Computed values

Crystal & Symmetry & System & Method & Result & measured \\
\hline
silicon disulfide & P2$_{1}$/c, No. 14 & Ga$_{Si}$ center, 1 in 12 & r2SCAN+D3(BJ) & net spin moment of the cell 1 μB; largest spin moment on one atom 0.122 μB & - \\
Pt3Ni4 & R-3m & - & PBEsol & lowest optical phonon at the zone centre (negative if imaginary) 36.74 cm⁻¹ & - \\
In$_{4}$Al$_{3}$As$_{2}$Sb$_{5}$ & Cm, No. 8 & Zn$_{Al}$ center (next to 4 Sb), 1 in 9 & HSE06 & substitution energy 0.78 eV & - \\
YHBrI & P$\bar{3}$m1, No. 164 & two-dimensional crystal, 2 layers & MS0 & electron affinity 2.69 eV & - \\
zircon scandium vanadate & - & - & PBEsol0 & theoretical widest gap near the Fermi level 5.021 eV; theoretical gap between filled and empty levels 5.021 eV & optical gap 3.49 eV (77 K, lowest band of the luminescence excitation spectrum) \\
YSc$_{2}$GaC & P4/mmm, No. 123 & - & HSEsol & density of states within about 0.4 eV of the Fermi level 0.157 states/eV per atom; shear modulus (Hill average) 90.07 GPa; Young's modulus (Hill average) 209.9 GPa; elastic constant C11 238.7 GPa; elastic constant C12 50.08 GPa; elastic constant C13 29.66 GPa & - \\
BaPdSi$_{3}$ & I4mm, No. 107 & - & HSE06 & density of states within about 0.2 eV of the Fermi level 0.330 states/eV per atom & - \\
WMo & P4/nmm, No. 129 & H$_{i}^{0}$ center, 32-atom cell & r2SCAN & density of states within about 0.4 eV of the Fermi level 0.538 states/eV per atom & - \\
GeSb2Se2Te2 & R-3m & - & r2SCAN & volume 27.3 Å³ per atom & - \\
WAlC$_{2}$ & P3m1, No. 156 & Si$_{C}$ center (next to 1 Al and 3 W), 1 in 18 & rMS-RPBEl & density of states within about 0.4 eV of the Fermi level 0.314 states/eV per atom & - \\
AcLaS$_{4}$ & - & (010) thin film, about 8 Å thick (on the ordered crystal's own axes), with Y for the outermost Ac & HSE06 & electron affinity 2.99 eV & - \\
LaAuSn(110) surface & F$\bar{4}$3m, No. 216 & 9.7 Å film & r2SCAN+D3(BJ) & surface energy 1.30 J/m² & - \\